* NbN (space group Fm-3m): r2SCAN, from the optical spectrum ωp,intra 10.01 eV; vs lab value: NbN (Fm-3m): plasma energy 7.17 eV (film, 295 K, Drude-Lorentz fit to published optical spectra)
* Hf4CN3 (space group R-3m): r2SCAN, from the optical spectrum ωp,intra 4.43 eV
* ZnSb₃O₈ (space group Immm): r2SCAN, from the optical spectrum ωp,intra 3.17 eV
* Sr₆V₅MoO₁₈ (space group P3̄m1), wavelength: 633, thickness: 10: r2SCAN, from the optical spectrum ωp,intra 1.84 eV
* Mg₄Ti₂O₃N₃ (space group P3̄m1), wavelength: 555, thickness: 200: PBEsol, from the optical spectrum ωp,intra 2.70 eV
* Li6GeSbS2 (space group I4/mmm): r2SCAN, from the optical spectrum ωp,intra 5.32 eV
* Bi₄In₈Ga₄O₂₁ (space group Cm), wavelength: 633, thickness: 10: PBEsol, from the optical spectrum ωp,intra 3.80 eV
* Na₄Li₂GeSbS₂ (space group I4/mmm): r2SCAN, from the optical spectrum ωp,intra 4.67 eV